Simulation summary

Task: estimate the r2SCAN result for intermetallic RuNiCuAl₃ (space group No. 99).
Answer: resistivity from phonons at 300 K (in the basal plane) 11.59 μΩ cm, resistivity from phonons at 300 K (along c) 15.64 μΩ cm, electron-phonon coupling constant λ 0.330 and electrons' mean free path at 300 K 10.65 nm

Task: estimate the PBEsol result for pyrite-type palladium diselenide.
Answer: volume 19.4 Å³/atom
When PdSe2 (Pbca) is measured, the volume is 21.20 Å³/atom (diffraction).

Q: What does HSE06 give for Ti3AlC (space group Pm-3m) (+2.4% biaxial strain in the (001) plane)?
A: The calculated band gap is 0.00 eV.

Q: What does r²SCAN+rVV10 give for Al₈P₄As₃Sb (space group No. 156)?
A: The calculated smallest direct gap is 0.936 eV.

Q: What does rev-vdW-DF2 give for intermetallic HfPdZn₂ (space group No. 123) (remark: without LO-TO splitting)?
A: The highest zone-center phonon frequency is 190 cm-1.

Task: estimate the SevenNet-0 (machine-learned potential) result for Mg₆Zn₂N (magnesium zinc nitride) (space group No. 123) (remark: without LO-TO splitting).
Answer: highest zone-center phonon frequency 358 cm-1

Task: estimate the r2SCAN result for CdMg₅Te₃Se₃ (space group No. 25).
Answer: volume 23.8 Å³/atom

Task: estimate the optB86b-vdW result for BaIrTe (barium iridium telluride) (space group No. 187).
Answer: density of states within about 0.2 eV of the Fermi level 0.900 states/eV per atom

Task: estimate the PET-OMAD-S (machine-learned potential) result for Hg₃WN₄ (mercury tungsten nitride) (space group No. 121).
Answer: formation energy 0.42 eV/atom

Task: estimate the evGW0@PBEsol result for potassium yttrium tetrafluoride (space group No. 123).
Answer: calculated band gap 10.50 eV

Task: estimate the r²SCAN+D3(BJ)-ATM+SOC result for intermetallic Ta₃Mo (space group No. 123).
Answer: density of states within about 0.4 eV of the Fermi level 1.073 states/eV per atom

Task: estimate the SCAN result for hexagonal tungsten disilicide (space group No. 180) (under uniaxial strain of +0.8% in the [112̄0] direction).
Answer: calculated smallest direct gap 0.858 eV

Q: What does PBEsol give for ordered Sn₁.₅Si₁.₅C (space group No. 156)?
A: The volume is 17.7 Å³/atom.

Q: What does optB86b-vdW give for stannite silver zinc tin sulfide ((001) plane strained biaxially by +0.5%)?
A: The calculated smallest direct gap is 0.151 eV.

Task: estimate the HSE06 result for intermetallic YScNi₂Al₄ (space group No. 38) (remark: doubtful: it includes the strain energy of another functional's geometry).
Answer: formation energy -0.71 eV/atom

Q: What does r2SCAN give for V2W (space group I4/mmm)?
A: The phonon-limited resistivity at 300 K is 15.9 μΩ cm.